[GFN1-xTB (tight binding)] AlB₃N₄ in P3m1, -1% biaxial strain in the (11-20) plane (remark: doubtful): harmonic average of the effective mass of holes over crystal directions = 2.454 m₀
[GW (G0W0@PBEsol)] barium aluminum hafnium oxide (BaAl₂HfO₆) in P4/mmm: calculated minimum direct band gap = 4.179 eV
[WC] matlockite-type BaFCl, at 4.5 GPa: harmonic average of the effective mass of holes over crystal directions = 1.295 m₀
[HSE06@PBE] jadeite (NaAlSi₂O₆) in C2/c, +1.5% biaxial strain in the (001) plane, other dimensions held: calculated minimum direct band gap = 7.164 eV
[GGA-PBE] CsSi in I41/acd, +2.25% biaxial strain in the (100) plane: me* = 0.47 m₀
[LDA] MoGeSi in I4mm, -1.5% biaxial strain in the (001) plane: calculated E_gap = 0.00 eV
[r²SCAN+rVV10] hafnium tin sulfide (HfSnS₄) in P2/m: lowest zone-centre optic mode frequency (negative when imaginary) = 47.40 cm-1
[PET-OMAD-S (machine-learned potential)] Zn₂TeS in P-4m2 (remark: without LO-TO splitting): top zone-centre optical mode = 266 cm-1
[GGA-PBEsol] wurtzite cuprous bromide: atomic volume = 22.0 A^3/atom [experimental value: volume = 23.77 Å³/atom (diffraction)]
[r²SCAN] InGa2P3 in I-4m2: calculated E_gap = 1.70 eV
[PET-OMat-S (machine-learned potential)] CuRhAl₂ intermetallic in P4/mmm: lowest zone-centre optic mode frequency (negative when imaginary) = 85.04 cm-1
[PET-OMat-S (machine-learned potential)] barium iron titanium oxide (BaFe₂TiO₆) in R3: atomic volume = 12.3 A^3/atom
[LDA] GeGa₂Te₄ in R-3m: atomic volume = 25.9 A^3/atom
[LDA] Cu3Au-type Pt₃Ni: DOS within ~0.2 eV of EF = 1.631 states/eV per atom, spin polarisation near the Fermi level = -40.40 %, largest atomic spin magnetic moment = 0.624 μ_B
[GW (G0W0@PBE)] magnesium zinc oxide (Mg₃ZnO₄) in Pm-3m, +1% uniaxial strain along [110]: calculated minimum direct band gap = 5.045 eV
[GGA-PBE] Sr6CN2Se in P4/mmm (remark: without LO-TO splitting): top zone-centre optical mode = 437 cm-1